{"compound": "cubic TiBaO3", "space_group": "Pm-3m, No. 221", "method": "SevenNet-0 (machine-learned potential)", "volume [Å³/atom]": 13.1, "expt.": "volume 12.89 Å³/atom (diffraction)"}
{"compound": "LiNbS3", "space_group": "R-3c", "method": "DFT-PBEsol", "calculated band gap [eV]": 0.00}
{"compound": "cubic OsMgSr2O6", "space_group": "Fm-3m, No. 225", "method": "DFT-PBEsol", "density of states within about 0.2 eV of the Fermi level [states/eV per atom]": 0.427, "spin polarisation near the Fermi level [%]": 46.96, "largest spin moment on one atom [μB]": 1.104}
{"compound": "tetragonal ordered In0.5Al0.5P", "space_group": "P-4m2, No. 115", "system": "-1% [110] uniaxial strain", "method": "DFT-PBE", "mean transverse strain [%]": 0.345}
{"compound": "hexagonal Sn2Ru3La", "space_group": "P6/mmm, No. 191", "method": "PBE+rVV10L", "magnetic moment [μB/atom]": 0.17}
{"compound": "CsSn4As3", "space_group": "P4/mmm", "method": "PET-MAD-S 1.6 (machine-learned potential)", "remark": "doubtful: it relaxed to a cell whose proportions differ from the given one's by over 8%", "elastic constant C11 [GPa]": 29.42, "elastic constant C12 [GPa]": 34.05, "elastic constant C13 [GPa]": 16.78, "elastic constant C33 [GPa]": 34.69, "elastic constant C44 [GPa]": 4.88}
{"compound": "Sc2In3AlN6", "space_group": "Pm", "method": "DFT (r2SCAN)", "remark": "doubtful", "hole mass (harmonic mean over directions) [m_e]": 0.757}
{"compound": "TaWMo2N4", "space_group": "P3m1", "method": "PET-OMat-S (machine-learned potential)", "formation energy [eV/atom]": -0.58}
{"compound": "NaSrLaWO6", "space_group": "F-43m", "method": "revPBE", "remark": "doubtful", "hole mass (harmonic mean over directions) [m_e]": 2.308}
{"compound": "Sn2OF2", "space_group": "C2/m", "method": "DFT (r2SCAN)", "calculated smallest direct gap [eV]": 2.731}
{"compound": "monoclinic ordered Hf0.4Ti0.6N", "space_group": "C2/m, No. 12", "method": "DFT-PBEsol", "density of states within about 0.2 eV of the Fermi level [states/eV per atom]": 0.385}
{"compound": "rhombohedral CoIr", "space_group": "R-3m, No. 166", "system": "-1.6% (0001) biaxial strain", "method": "DFT-PBEsol", "density of states within about 0.4 eV of the Fermi level [states/eV per atom]": 1.264, "largest spin moment on one atom [μB]": 1.389, "energy relative to the unstrained cell [meV/atom]": 15.29, "mean in-plane stress, positive in tension [GPa]": -12.66}